Calculated properties

GGA-PBEsol predicts that CsCl-type HgMn (Pm-3m) (+1% uniaxial strain along [001], other dimensions held) has a density of states within about 0.4 eV of the Fermi level of 0.588 states/eV per atom, a largest spin moment on one atom of 3.571 μB, an energy relative to the unstrained cell of 0.308 meV/atom and a uniaxial stress, positive in tension of 0.934 GPa. As measured, unstrained HgMn (Pm-3m) has an ordered moment of 3.7 μB (powder, for Mn, neutron diffraction). PBE+D3(BJ) predicts that Ga4Se3S (P3m1) (biaxial ε_∥ = -3.6%, (0001) plane) (remark: without LO-TO splitting) has a highest zone-center phonon frequency of 347 cm⁻¹. Measurements on unstrained Ga4Se3S (alloy, P-6m2) find a highest zone-centre phonon of 324.9 cm⁻¹ (300 K, Raman scattering). GGA-PBE gives Ni2Pd2SiGe3 (Pm) (biaxial ε_∥ = +1.2%, (001) plane) a computed band gap of 0.0 eV. GGA-PBEsol predicts that Zr2SiN4 (Pm) has a volume of 14 Å³ per atom. GGA-PBEsol gives Si2CGe (Cm) (biaxial ε_∥ = -1%, (010) plane) a lattice constant a of 12.47 Å, a lattice constant b of 3.485 Å, a lattice constant c of 6.060 Å, a density of 3.924 g/cm³, a mean distance to the nearest neighbour of 2.030 Å and a shortest distance from Ge to its first shell of neighbours of 2.270 Å. SCAN gives TiZrHfO6 (Imm2) a computed band gap of 2.1 eV. PET-OMat-S (machine-learned potential) predicts that PtIrW5Nb (Pmm2) has a shear modulus (Hill average) of 98.60 GPa, a Young's modulus (Hill average) of 264.1 GPa, a Poisson's ratio (Hill average) of 0.340, a longitudinal speed of sound in a polycrystal of 4.751 km/s, a transverse speed of sound in a polycrystal of 2.342 km/s and an elastic Debye temperature of 309.6 K. PET-OMat-S (machine-learned potential) gives TiZr (Pm-3m) (at 15 GPa) a volume of 17 Å³ per atom. GGA-PBE gives Pd9V5As7 (Amm2) a largest spin moment on one atom of 1.670 μB. GW (G0W0@PBE) predicts that AlGaIn2N4 (Cm) has a computed smallest direct gap of 1.433 eV. GGA-PBEsol predicts that Hg4SeTe2S (P1) has a formation energy of -0.1 eV per atom. HSE06@PBE predicts that HfAl6SrO12 (C2) (biaxial ε_∥ = -0.75%, (001) plane) has a computed band gap of 5.2 eV. revTPSS predicts that TaAlPb2O6 (P4/mmm) has a formation energy of -2.2 eV per atom. MACE-MPA-0 (machine-learned potential) gives Hg2CdSe3 (Imm2) a formation energy of -0.4 eV per atom. GGA-PBEsol gives InGaAl4N6 (P3m1) (+1.5% biaxial strain in the (0001) plane, other dimensions held) a mean distance to the nearest neighbour of 1.928 Å, a shortest distance from N to its first shell of neighbours of 1.886 Å and a longest distance from N to its first shell of neighbours of 2.075 Å. GGA-PBE gives SnCdSi2O7 (C2) a lowest optical phonon at the zone centre (negative if imaginary) of 44.56 cm⁻¹. GGA-PBEsol predicts that Mn2SmSi2 (I4/mmm) (biaxial ε_∥ = -1%, (001) plane) has a computed band gap of 0.0 eV. PET-OMat-S (machine-learned potential) gives Hf7CN6 (R-3m) (-2% biaxial strain in the (0001) plane) an energy relative to the unstrained cell of 13.37 meV/atom and a mean in-plane stress, positive in tension of -9.316 GPa. RPBE predicts that MoTaS2Te2 (P3m1) has a density of states within about 0.2 eV of the Fermi level of 0.602 states/eV per atom. LDA predicts that YLaZnO4 (I4mm) (remark: doubtful: it includes the strain energy of another functional's geometry) has a formation energy of -3.0 eV per atom. GGA-PBE predicts that Fe3Pt3PdNi5 (Pm) has a shortest distance from Fe to its first shell of neighbours of 2.463 Å and a longest distance from Fe to its first shell of neighbours of 2.811 Å. GGA-PBE gives 4H-Si (P63/mmc) (+3% biaxial strain in the (11-20) plane) a volume of 21 Å³ per atom. In experiments on unstrained Si (Fd-3m), the volume is 20.02 Å³/atom (diffraction). GGA-PBEsol predicts that AlScLa2O6 (P4/mmm) has a computed smallest direct gap of 2.820 eV. GGA-PBE predicts that Mg2CdZnO4 (P4mm) has a computed smallest direct gap of 1.732 eV.